First-principles data

| formula | space group | system | lab value | theory | remark | result |
|---|---|---|---|---|---|---|
| Cr1 N1 Ti1 | P4/nmm, no. 129 | (100) facet, t<sub>film</sub> = 4.4 Å | - | DFT-HSE06 | doubtful: the run may have ended in a false, metastable or unconverged electronic or spin state | largest spin moment on one atom 2.853 μB |
| cubic perovskite strontium metasilicate | - | Mo substituting for Si (Mo<sub>Si</sub>), sublattice concentration 1/8 | - | DFT-r2SCAN | doubtful: differences from other cells or methods may come from unequal k-meshes, smearings or other settings | largest spin moment on one atom 1.224 μB |
| F6 Fe1 La1 | Fm-3m, no. 225 | - | - | DFT-HSE06 | - | largest spin moment on one atom 4.292 μB |
| Cl6 Fe1 K2 Ni1 | C2, no. 5 | - | - | PBEsol+SOC | - | largest spin moment on one atom 3.498 μB; largest orbital moment on one atom, in size 0.175 μB |
| F6 Ni1 Rh1 | R-3, no. 148 | O substituting for F (O<sub>F</sub>), 4.17% O doping | - | optB88-vdW | - | largest spin moment on one atom 1.704 μB |
| In1 Ni4 U1 | F-43m, no. 216 | Cd substituting for In (Cd<sub>In</sub>), sublattice concentration 1/4 | - | DFT-PBEsol | - | largest spin moment on one atom 0.000 μB |
| Cs3 F6 Ir1 | C2/m, no. 12 | neutral F interstitial (F<sub>i</sub>), simulation box of 30 atoms | - | HSE03 | doubtful: differences from other cells or methods may come from unequal k-meshes, smearings or other settings | largest spin moment on one atom 0.639 μB |
| Ba3VO6 | Cmc21 | Cs substituting for Ba (7-fold site), 16.7% Cs | - | r2SCAN+D3(BJ) | - | largest spin moment on one atom 0.711 μB |
| caesium manganese bromide | P6<sub>3</sub>/mmc, no. 194 | (10-10) facet, t<sub>film</sub> = 6.5 Å | - | r2SCAN+rVV10 | not the ground state | largest spin moment on one atom 4.603 μB |
| F2 Mg1 Mn2 O8 P2 | P1, no. 1 | - | - | DFT-PBEsol | - | largest spin moment on one atom 3.353 μB |
| Co1 O4 Sn1 Zn1 | Imma, no. 74 | - | - | r2SCAN+rVV10 | - | largest spin moment on one atom 2.621 μB |
| zircon-type ytterbium vanadate | - | (100) facet, t<sub>film</sub> = 10.5 Å | - | DFT-PBEsol | 4f levels left out; 4f moments left out | largest spin moment on one atom 0.000 μB |
| Ba1 F5 Ti1 | C2/c, no. 15 | - | - | SCAN+rVV10 | - | largest spin moment on one atom 0.909 μB |
| Mn1 O6 Sr2 Te1 | I4/m, no. 87 | (100) facet, t<sub>film</sub> = 8.4 Å | - | DFT-r2SCAN | not the ground state | largest spin moment on one atom 3.319 μB |
| O4 Ti1 V1 | - | film, in (010) orientation,, approximately 8 Å in thickness, {100}-oriented in the parent tetragonal frame, selenium in place of the outermost oxygen | - | DFT-r2SCAN | - | largest spin moment on one atom 0.824 μB |
| BaMnAs2O8 | C2/m | (100) surface, 8.1 Å film | - | r2SCAN+rVV10 | not the ground state | largest spin moment on one atom 2.218 μB |
| Fr1 H2 Na1 | P4/nmm, no. 129 | neutral H interstitial (H<sub>i</sub>), simulation box of 32 atoms | - | DFT-HSE06 | doubtful: differences from other cells or methods may come from unequal k-meshes, smearings or other settings | largest spin moment on one atom 0.328 μB |
| Mg1 O4 V2 | I4<sub>1</sub>/amd, no. 141 | - | ordered moment 0.7 μB (for V, neutron diffraction) | HSE12s | not the ground state | largest spin moment on one atom 1.694 μB |
| Ni1 O6 Sr1 Te1 | P312, no. 149 | (11-20) facet, t<sub>film</sub> = 5.0 Å | - | LDA+U+SOC | - | largest spin moment on one atom 0.983 μB; largest orbital moment on one atom, in size 0.239 μB |
| CsRbLiDyBr6 | Pmmm | - | - | DFT-r2SCAN | - | largest spin moment on one atom 4.798 μB |
| Cl6 Re1 Tl2 | Fm-3m, no. 225 | - | - | DFT (LDA) | not the ground state | largest spin moment on one atom 2.131 μB |
| Fe1 Na4 O3 | Cc, no. 9 | - | - | optB88-vdW | - | largest spin moment on one atom 3.283 μB |
| gadolinium orthoaluminate perovskite | Pnma, no. 62 | - | ordered moment 6.1 μB (for Gd, below 0.83 of the Néel temperature, neutron diffraction) | DFT-r2SCAN | - | largest spin moment on one atom 6.865 μB |
| RbCuMnTeS | C2221 | - | - | HSEsol | not the ground state | largest spin moment on one atom 4.421 μB |
| Br2 Cl4 Cs2 V1 | I4/mmm, no. 139 | (101) facet, t<sub>film</sub> = 11.9 Å | - | DFT-r2SCAN | - | largest spin moment on one atom 1.007 μB |
| Fe4 Ga1 Zn1 | C2/m, no. 12 | (110) facet, t<sub>film</sub> = 3.5 Å | - | DFT-r2SCAN | doubtful: the result may have an error that comes from the set-up or the analysis | largest spin moment on one atom 2.987 μB |
| Tl2ReCl2Br4 | C2/m | (110) surface, 11.5 Å film | - | DFT-HSE06 | not the ground state | largest spin moment on one atom 2.096 μB |
| Ca2SeTe | P4/mmm | As substituting for Se, 10% As | - | DFT-PBEsol | doubtful: differences from other cells or methods may come from unequal k-meshes, smearings or other settings | largest spin moment on one atom 0.120 μB |
| Cr3 Mn3 O8 | C2/m, no. 12 | - | - | r2SCAN+rVV10 | not the ground state | largest spin moment on one atom 4.141 μB |
| nickel tungsten oxide | P2<sub>1</sub>/c, no. 14 | (010) facet, t<sub>film</sub> = 4.7 Å | - | BEEF-vdW | - | largest spin moment on one atom 1.569 μB |
| orthorhombic copper metagermanate | Pmma, no. 51 | free-standing 2D crystal, 2 ML | - | HSE03 | not the ground state | largest spin moment on one atom 0.739 μB |
| Ge2 Mo1 O6 | C2/c, no. 15 | (001) facet, t<sub>film</sub> = 10.6 Å | - | DFT-PBEsol | - | largest spin moment on one atom 0.487 μB |